Calculated properties

Compound & Space group & System & measured & Theory & Remark & Result \\
\hline
Mg$_{5}$Pd$_{4}$Co & P4/mmm, No. 123 & - & - & MACE-MPA-0 (machine-learned potential) & - & VRH shear modulus G 36.49 GPa; E$_{Hill}$ 96.09 GPa; elastic stiffness c11 111.4 GPa; elastic stiffness c12 77.20 GPa; elastic stiffness c13 74.40 GPa; elastic stiffness c33 111.5 GPa \\
ilmenite-type ZnSiO3 & R-3 & - & - & PET-OMat-S (machine-learned potential) & - & VRH shear modulus G 60.14 GPa; E$_{Hill}$ 162.5 GPa; elastic stiffness c11 400.1 GPa; elastic stiffness c12 147.0 GPa; elastic stiffness c13 79.96 GPa; elastic stiffness c33 271.4 GPa \\
NaLiInSbS4 & P2/m & - & - & PET-OMAD-S (machine-learned potential) & - & VRH shear modulus G 28.16 GPa; E$_{Hill}$ 70.56 GPa; Poisson's ratio (Voigt–Reuss–Hill average) 0.253; longitudinal wave speed c$_{L}$ in a polycrystal 4.591 km/s; polycrystalline shear wave velocity 2.641 km/s; Debye temperature from elastic wave velocities 320.1 K \\
Fe$_{2}$Pd$_{8}$Ni & C2/m, No. 12 & - & - & EAM (force field) & - & VRH shear modulus G 53.94 GPa; E$_{Hill}$ 147.9 GPa; Poisson's ratio (Voigt–Reuss–Hill average) 0.371; longitudinal wave speed c$_{L}$ in a polycrystal 4.875 km/s; polycrystalline shear wave velocity 2.208 km/s; Debye temperature from elastic wave velocities 307.9 K \\
Al$_{5}$Sb$_{3}$Se$_{3}$ & Pmm2, No. 25 & - & - & SevenNet-l3i5 (machine-learned potential) & - & VRH shear modulus G 14.61 GPa; E$_{Hill}$ 38.06 GPa; Poisson's ratio (Voigt–Reuss–Hill average) 0.303; longitudinal wave speed c$_{L}$ in a polycrystal 3.696 km/s; polycrystalline shear wave velocity 1.966 km/s; Debye temperature from elastic wave velocities 211.8 K \\
NaTbTe$_{2}$ & R$\bar{3}$m, No. 166 & - & - & MACE-MPA-0 (machine-learned potential) & - & VRH shear modulus G 17.83 GPa; E$_{Hill}$ 43.82 GPa; elastic stiffness c11 60.73 GPa; elastic stiffness c12 15.11 GPa; elastic stiffness c13 13.67 GPa; elastic stiffness c33 40.49 GPa \\
TiAlN$_{2}$ & Cm, No. 8 & - & Ti0.5Al0.5N (alloy): Young's modulus 450 GPa (film, sputtered coating, approximate value, residual stress -1.5 GPa) & MACE-MPA-0 (machine-learned potential) & - & VRH shear modulus G 79.16 GPa; E$_{Hill}$ 208.8 GPa; largest normal-mode wavenumber at the simulation cell's Brillouin-zone center 598.5 1/cm; energy relative to the P3m1 ordering -22.36 meV atom⁻¹; Poisson's ratio (Voigt–Reuss–Hill average) 0.319; longitudinal wave speed c$_{L}$ in a polycrystal 8.594 km/s \\
CdGeCl$_{6}$ & R$\bar{3}$, No. 148 & - & - & PBEsol & - & VRH shear modulus G 16.26 GPa; E$_{Hill}$ 41.29 GPa; elastic stiffness c11 45.47 GPa; elastic stiffness c12 13.99 GPa; elastic stiffness c13 23.03 GPa \\
Ti$_{5}$WCo$_{4}$ & P4/mmm, No. 123 & 4 GPa & - & MACE-MPA-0 (machine-learned potential) & - & VRH shear modulus G 50.86 GPa; E$_{Hill}$ 140.1 GPa; elastic stiffness c11 251.8 GPa; elastic stiffness c12 181.2 GPa; elastic stiffness c13 148.1 GPa; elastic stiffness c33 259.6 GPa \\
Hf$_{4}$CdGaN$_{2}$ & P$\bar{6}$m2, No. 187 & - & - & PET-OMat-S (machine-learned potential) & - & VRH shear modulus G 76.45 GPa; E$_{Hill}$ 194.1 GPa; elastic stiffness c11 253.3 GPa; elastic stiffness c12 84.03 GPa; elastic stiffness c13 91.13 GPa; elastic stiffness c33 223.2 GPa \\
SnO2 & I-42d & - & SnO2 (P42/mnm): Young's modulus 263 GPa (298 K); SnO2 (rutile, P42/mnm): shear modulus 101.8 GPa & MACE-MPA-0 (machine-learned potential) & - & VRH shear modulus G 9.32 GPa; E$_{Hill}$ 24.51 GPa; elastic stiffness c11 43.88 GPa; elastic stiffness c12 5.39 GPa; elastic stiffness c13 18.62 GPa; elastic stiffness c33 26.88 GPa \\
CaAu2Se2 & P-3m1 & - & - & PET-OMAD-S (machine-learned potential) & - & VRH shear modulus G 15.84 GPa; E$_{Hill}$ 42.96 GPa; elastic stiffness c11 138.0 GPa; elastic stiffness c12 90.48 GPa; elastic stiffness c13 19.77 GPa; elastic stiffness c33 38.73 GPa \\
ordered AlP$_{0.8}$As$_{0.2}$ & R$\bar{3}$m, No. 166 & - & - & MACE-MPA-0 (machine-learned potential) & - & VRH shear modulus G 46.74 GPa; E$_{Hill}$ 120.3 GPa; elastic stiffness c11 156.1 GPa; elastic stiffness c12 63.72 GPa; elastic stiffness c13 65.56 GPa; elastic stiffness c33 147.2 GPa \\
VNbMoMn & P4$_{2}$/mmc, No. 131 & - & - & SevenNet-l3i5 (machine-learned potential) & - & VRH shear modulus G 39.02 GPa; E$_{Hill}$ 109.8 GPa; elastic stiffness c11 241.3 GPa; elastic stiffness c12 164.8 GPa; elastic stiffness c13 172.1 GPa; elastic stiffness c33 260.2 GPa \\
CuNi$_{3}$Sn$_{3}$ & Cm, No. 8 & - & - & PET-OMat-S (machine-learned potential) & - & VRH shear modulus G 33.09 GPa; E$_{Hill}$ 89.53 GPa; Poisson's ratio (Voigt–Reuss–Hill average) 0.353; longitudinal wave speed c$_{L}$ in a polycrystal 4.190 km/s; polycrystalline shear wave velocity 1.998 km/s; Debye temperature from elastic wave velocities 259.9 K \\
TaNb$_{2}$ & Cmmm, No. 65 & - & - & SevenNet-l3i5 (machine-learned potential) & - & VRH shear modulus G 9.24 GPa; E$_{Hill}$ 27.25 GPa; Poisson's ratio (Voigt–Reuss–Hill average) 0.475; longitudinal wave speed c$_{L}$ in a polycrystal 4.183 km/s; polycrystalline shear wave velocity 0.913 km/s; Debye temperature from elastic wave velocities 117.8 K \\
LiTmNiSn & F$\bar{4}$3m, No. 216 & - & - & PET-OMat-S (machine-learned potential) & - & VRH shear modulus G 58.79 GPa; E$_{Hill}$ 143.4 GPa; elastic stiffness c11 151.6 GPa; elastic stiffness c12 52.26 GPa; elastic stiffness c44 65.78 GPa; Poisson's ratio (Voigt–Reuss–Hill average) 0.220 \\
InSnAs & I4mm & - & - & PET-OMat-S (machine-learned potential) & - & VRH shear modulus G 9.05 GPa; E$_{Hill}$ 24.49 GPa; elastic stiffness c11 50.99 GPa; elastic stiffness c12 41.00 GPa; elastic stiffness c13 13.21 GPa; elastic stiffness c33 33.49 GPa \\
VCu & Pm-3m & - & - & HSE12 & doubtful: the cell is unstable against strain in DFT & VRH shear modulus G 45.50 GPa; E$_{Hill}$ 125.4 GPa; elastic stiffness c11 191.8 GPa; elastic stiffness c12 161.2 GPa; elastic stiffness c44 90.62 GPa; Poisson's ratio (Voigt–Reuss–Hill average) 0.378 \\
Sc5Bi4S & I4/mmm & - & - & SevenNet-0 (machine-learned potential) & - & VRH shear modulus G 16.40 GPa; E$_{Hill}$ 44.95 GPa; elastic stiffness c11 75.54 GPa; elastic stiffness c12 63.93 GPa; elastic stiffness c13 33.68 GPa; elastic stiffness c33 105.8 GPa \\
Pt$_{2}$NiPdO$_{8}$ & P$\bar{1}$, No. 2 & - & - & rVV10 & - & VRH shear modulus G 49.29 GPa; E$_{Hill}$ 123.3 GPa; Poisson's ratio (Voigt–Reuss–Hill average) 0.251 \\
Dy$_{2}$Si$_{2}$O$_{7}$ (dysprosium pyrosilicate) & C2/m, No. 12 & - & - & SevenNet-l3i5+D3(BJ) (machine-learned potential) & - & VRH shear modulus G 57.68 GPa; E$_{Hill}$ 152.7 GPa; Poisson's ratio (Voigt–Reuss–Hill average) 0.323; longitudinal wave speed c$_{L}$ in a polycrystal 6.242 km/s; polycrystalline shear wave velocity 3.189 km/s; Debye temperature from elastic wave velocities 450.9 K \\
MnCuZn$_{6}$ & Fm$\bar{3}$m, No. 225 & - & - & MACE-MPA-0 (machine-learned potential) & not the ground state & VRH shear modulus G 36.25 GPa; E$_{Hill}$ 95.79 GPa; elastic stiffness c11 117.3 GPa; elastic stiffness c12 75.15 GPa; elastic stiffness c44 52.14 GPa; Poisson's ratio (Voigt–Reuss–Hill average) 0.321 \\
rock-salt SnSe & Fm-3m & - & SnSe (Pnma): Young's modulus 26.4 GPa (ultrasonic pulse echo), transverse speed of sound 1250 m/s (ultrasonic pulse echo), Debye temperature 189 K (polycrystal, calorimetric, T^3 term of the low-temperature heat capacity); SnSe (α, Pnma): shear modulus 16 GPa, Poisson's ratio 0.22, longitudinal speed of sound 2717 m/s & LDA & - & VRH shear modulus G 31.81 GPa; E$_{Hill}$ 80.85 GPa; Poisson's ratio (Voigt–Reuss–Hill average) 0.271; longitudinal wave speed c$_{L}$ in a polycrystal 4.032 km/s; polycrystalline shear wave velocity 2.261 km/s; Debye temperature from elastic wave velocities 251.7 K \\